Ce$_2$ZrO$_6$ (space group P$\bar{3}$m1, trigonal), -0.8% equibiaxial strain in (0001) by revPBE -> calculated smallest direct gap 1.822 eV
Ce$_2$NAs (space group P3m1, trigonal) by PBE0 -> net magnetization 0.50 μB/atom
TiGe (space group F$\bar{4}$3m, cubic), in the unit cell of SnGe by GGA-PBEsol -> Hill shear modulus 4.70 GPa, polycrystalline Young's modulus (Hill) 13.41 GPa, C11 34.54 GPa, C12 28.02 GPa, C44 6.01 GPa
6H-GeC, initially P63mc, polymorph 2 by GGA-PBE (remark: doubtful: it includes the strain energy of another functional's geometry) -> relative energy E$_{rel}$ (reference: R$\bar{3}$m structure) -100.4 meV per atom
CuCl$_2$ (space group P4/mmm, tetragonal) by PET-MAD-S 1.6 (machine-learned potential) (remark: doubtful: it includes the strain energy of another functional's geometry) -> ΔE$_f$ -0.43 eV atom⁻¹ [observed: CuCl2 (C2/m): formation enthalpy -223.4 kJ/mol (298 K)]
NbMo$_3$ (space group Cmmm, orthorhombic) by r²SCAN -> mean atomic volume 16.2 Å3/atom
ZrNbB$_4$ (space group P6/mmm, hexagonal), in the unit cell of TiNbB$_4$ by LAK -> calculated energy gap 0.00 eV
Ru$_2$RhNi (space group P3m1, trigonal) by PET-OMat-S (machine-learned potential) (remark: without LO-TO splitting) -> ω$_{max}$(Γ) 272 cm-1
ordered AlP$_{0.25}$As$_{0.75}$ (space group P3m1, trigonal) by GGA-PBE -> mean atomic volume 22.8 Å3/atom
HfSSe (space group P3m1, trigonal) by HSE06 -> calculated energy gap 1.24 eV
Mn2PtPd (space group Pmmm), +3.6% uniaxial strain along [100] by GGA-PBEsol -> max. atomic spin moment m$_s$ 3.615 μB, strain energy per atom 9.238 meV per atom, uniaxial stress (tension positive) 5.673 GPa [observed: unstrained Mn2PtPd (alloy, P4/mmm): ordered moment 4.09 μB (for Mn, 296 K, neutron powder diffraction)]
ordered MoS$_{0.75}$SeTe$_{0.25}$ (space group Cm, monoclinic), +1.6% uniaxial strain parallel to [010] by GFN1-xTB (tight binding) -> orientationally averaged effective hole mass (harmonic average) 2.099 m₀